Computed values

Task: estimate the GGA-PBE result for W3MoO12 (Pmm2) (-0.8% biaxial strain in the (001) plane) (remark: doubtful).
Answer: CBM effective mass 0.25 m_e

Q: What does Stillinger-Weber (force field) give for Hg3Zn2SeTe4 (R3m) (-1.5% biaxial (0001) strain at constant perpendicular cell length)?
A: The strain energy is 4.536 meV atom⁻¹ and the mean in-plane stress (negative in compression) is -1.611 GPa.

Q: What does optB88-vdW give for TiSnS4 (P-3m1) (remark: without LO-TO splitting)?
A: The top zone-centre optical mode is 354 cm⁻¹.

Q: What does HSE give for PrBi2O4Br (P4/mmm) (lattice fixed to that of PrBi2O4I)?
A: The max. atomic spin moment ms is 1.924 μB.

Task: estimate the MACE-MPA-0 (machine-learned potential) result for Pb2TiSnO6 (Pmm2).
Answer: V/N 13.6 A^3/atom

Q: What does GGA-PBEsol give for HfTaC2 (P4/mmm) (lattice fixed to that of VTaC2)?
A: The elastic modulus C13 is 186.2 GPa, the elastic modulus C33 is 1196 GPa and the elastic modulus C44 is 221.9 GPa.

Q: What does GGA-PBEsol give for NaCuSe (P4/nmm)?
A: The V/N is 18.4 A^3/atom.
As measured, it has a volume of 19.11 Å³/atom (diffraction).

Task: estimate the CHGNet 0.3.0 (machine-learned potential) result for YBaCuFeO5 (P4mm) (+2.4% biaxial (001) strain at constant perpendicular cell length).
Answer: strain energy 14.34 meV atom⁻¹ and mean in-plane stress (negative in compression) 6.584 GPa

Q: What does PBE+U give for CsNi2F5 (Imma)?
A: The max. atomic spin moment ms is 1.840 μB.

Q: What does GGA-PBE give for BaSrO2 (R-3m)?
A: The a is 3.822 Å, the unit-cell parameter c is 18.80 Å, the mass density is 5.383 g/cc, the avg. NN distance rNN is 2.679 Å, the minimum first-shell distance around Ba is 2.765 Å and the longest Ba bond length in the first coordination shell is 2.765 Å.

Task: estimate the GGA-PBE result for Na5LiS6 (Amm2) ((001) biaxial strain, ε = -0.75%).
Answer: longest Li bond length in the first coordination shell 2.845 Å and out-of-plane strain normal to (001) 0.452 %

Q: What does LDA give for GeGaInTe4 (I-4m2)?
A: The density of states N(E) averaged over approximately EF ± 0.2 eV is 0.533 states/eV per atom.

Q: What does r²SCAN give for TiMo2Si2C5 (R3m)?
A: The density of states N(E) averaged over approximately EF ± 0.2 eV is 0.413 states/eV per atom.

Task: estimate the PET-OMat-S (machine-learned potential) result for BaSrTi2O6 (Fm-3m) (ε_[111] = -3%, uniaxial).
Answer: strain energy 10.37 meV atom⁻¹ and uniaxial stress (+ tensile, − compressive) -8.838 GPa

Task: estimate the SevenNet-l3i5 (machine-learned potential) result for Zr3Mo2WN6 (P3m1).
Answer: lowest Γ-point phonon frequency excluding acoustic modes (imaginary reported as negative) 55.72 cm⁻¹

Task: estimate the PET-OMat-S (machine-learned potential) result for Ta2W2MoN5 (C2).
Answer: V/N 10.6 A^3/atom

Task: estimate the PET-MAD-S 1.6 (machine-learned potential) result for Sc2InN3 (P4/mmm).
Answer: V/N 11.8 A^3/atom

Task: estimate the PET-OMat-S+D3(BJ) (machine-learned potential) result for Sb2S3 (P-3m1).
Answer: shear modulus (VRH average) 16.52 GPa, isotropic Young's modulus in the Voigt–Reuss–Hill (VRH) scheme 43.39 GPa, elastic modulus C11 75.01 GPa, elastic modulus C12 35.74 GPa, elastic modulus C13 24.77 GPa and elastic modulus C33 45.04 GPa

Task: estimate the HSE06@PBE result for Cs2SiF6 (Fm-3m).
Answer: computed band-gap energy 9.02 eV

Task: estimate the rev-vdW-DF2 result for a free-standing 2D crystal of GeSb2Se4 (biaxial in-plane strain ε = +3.6%).
Answer: avg. NN distance rNN 2.818 Å, vertical height h between the lowest and highest atoms 10.15 Å, minimum first-shell distance around Se 2.682 Å and longest Se bond length in the first coordination shell 3.033 Å

Q: What does SevenNet-l3i5 (machine-learned potential) give for PbLa2SnO6 (R3) (remark: without LO-TO splitting)?
A: The top zone-centre optical mode is 535 cm⁻¹.

Task: estimate the GGA-PBEsol result for Ga4Cl7 (R-3m) (under an applied pressure of 4 GPa).
Answer: CBM effective mass 0.48 m_e

Task: estimate the MEAM (force field) result for L10 CoNi (under an applied pressure of 10 GPa).
Answer: lowest Γ-point phonon frequency excluding acoustic modes (imaginary reported as negative) 248.3 cm⁻¹

Q: What does PET-OMAD-S (machine-learned potential) give for Cd3Zn2S3Se2 (R3m) (ε_[1-100] = -4.5%, uniaxial)?
A: The V/N is 23.4 A^3/atom.